HfZr₂N₃ in I4/mmm, no. 139, H at the N position (H(N)) (next to 1 Hf and 5 Zr), 1 in 15 by r²SCAN → average DOS within approximately ±0.4 eV of the Fermi level 0.300 states/eV per atom
ZrWC₂, slab cut parallel to the (112̄0) plane, about 9 Å thick (on the ordered crystal's own axes), with V for the outermost W by r²SCAN → total magnetic moment per atom 0.1 Bohr magnetons per atom
SrZrN₂ in R3̄m, no. 166, neutral vacancy on the Sr sublattice (V(Sr)), 28-atom cell, from the pure elements by LDA → defect formation energy 4.8 eV
ordered Hg₀.₅Mg₀.₅S in P3m1, no. 156, Ga at the Hg position (Ga(Hg)), 25% Ga by PBEsol → cell parameter a 4.127 angstrom, unit-cell edge length c 6.443 angstrom, ⟨d⟩ from the doped site to its 4 NNs 2.332 angstrom, relative change in mean atomic volume -1.236 %
cobalt, slab cut parallel to the (111) plane, about 8 Å thick, with Pt for the outermost Co by revPBE → average DOS within approximately ±0.2 eV of the Fermi level 0.890 states/eV per atom, spin polarization near the Fermi level -55.44 %, largest atomic spin magnetic moment 1.802 Bohr magnetons
Chevrel-phase Mo₆SnS₈ by PBEsol (remark: doubtful) → average DOS within approximately ±0.4 eV of the Fermi level 0.471 states/eV per atom
scandium tantalate in I4̄m2, no. 119, (100)-oriented surface, 5.9 Å film by PBEsol → electron affinity 4.1 eV
ordered TaAs₀.₇₅P₀.₂₅ in C2, no. 5 by PBE → enthalpy of formation -0.6 eV atom⁻¹
C40 tantalum disilicide by PBE → average DOS within approximately ±0.4 eV of the Fermi level 0.298 states/eV per atom
TaWS₂Se₂ in P6̄m2, no. 187, Bi at the Se position (Bi(Se)), 1 in 8 by rev-vdW-DF2 → ΔE_sub 2.3 eV
Pt₃Ge₂ in Cmcm, no. 63 by RPBE (remark: doubtful: it includes the strain energy of another functional's geometry) → enthalpy of formation -0.4 eV atom⁻¹
CoNiSi₂ in Pmm2, no. 25, (110)-oriented surface, 8.7 Å film by PBE → vacuum work function 4.9 eV
RuAg₂ in Fm3̄m, no. 225, (111)-oriented surface, 3.6 Å film by PBEsol → total magnetic moment per atom 0.7 Bohr magnetons per atom
TaWMo₂S₈ in Pmm2, no. 25 by optB86b-vdW → average DOS within approximately ±0.4 eV of the Fermi level 0.278 states/eV per atom
rubidium hexafluoroarsenate in R3̄, no. 148, (112̄0)-oriented surface, 11.7 Å film by LAK (remark: doubtful: it includes the strain energy of another functional's geometry) → surface formation energy 0.2 J/m^2
Ag2CuAl2 in Immm, neutral Cu-on-Al antisite, 35-atom cell, from the pure elements by PET-OMat-S (machine-learned potential) → defect formation energy 0.1 eV
Mg₂CdHg₃Te₆ in C2, no. 5 by HSE06@PBE → calculated bandgap 1.0 eV
NiAs-type NiTe in P63/mmc by revPBE → average DOS within approximately ±0.2 eV of the Fermi level 0.613 states/eV per atom
ordered Sc₀.₅In₀.₂₅Ga₀.₂₅N in Pmm2, no. 25 by PBEsol → highest Γ-point phonon frequency of the simulation cell 626.6 1/cm
In in Im-3m by PBE (remark: doubtful: the k-mesh, or the interpolation on it, may be too coarse) → average DOS within approximately ±0.4 eV of the Fermi level 0.562 states/eV per atom
calcium monosilicide, slab cut parallel to the (001) plane, about 10 Å thick by PBEsol → vacuum work function 3.5 eV
Zr₆VTe₂ in P6̄2m, no. 189 by PET-MAD-S 1.6 (machine-learned potential) → volume per atom 22 Å^3/atom
orthorhombic barium cerate in Pnma, no. 62, (001)-oriented surface, 12.4 Å film by r²SCAN → surface formation energy 0.9 J/m^2
boron nitride in P6̄m2, no. 187, two-dimensional (2D) nanosheet, 1 layer by MS2 → harmonic average of the effective mass of holes over crystal directions 0.655 m_0
Cu3AgO2 in R-3m by r²SCAN → bulk modulus 85 GPa
ZrSiC₂ in P6₃mc, no. 186, (101̄0)-oriented surface, 8.5 Å film by r²SCAN → surface formation energy 1.3 J/m^2
PtIn2 in Fm-3m, (111) surface, 11.2 Å film by revPBE (remark: doubtful: the k-mesh, or the interpolation on it, may be too coarse) → average DOS within approximately ±0.2 eV of the Fermi level 0.570 states/eV per atom
ordered SrBiO₂Br₀.₅Cl₀.₅ in Amm2, no. 38 by PBE → ⟨ε_∞⟩ 4.202, polarization-averaged long-wavelength refractive index 2.050
ordered Ga₀.₅Al₀.₅Sb₀.₇₅As₀.₂₅ in R3m, no. 160, (112̄0)-oriented surface, 8.7 Å film by PET-OMAD-S (machine-learned potential) → surface formation energy 0.5 J/m^2
PbGeP₂ in P3m1, no. 156 by PBE+D3(BJ) → volume per atom 27 Å^3/atom
α-strontium disilicide, (001)-oriented surface, 4.9 Å film by BLYP+D3(BJ) → vacuum work function 2.6 eV
NiSi2 in I4/mcm by SevenNet-l3i5 (machine-learned potential) → volume per atom 12 Å^3/atom [experimental value: NiSi2 (Fm-3m): volume 13.17 Å³/atom (diffraction)]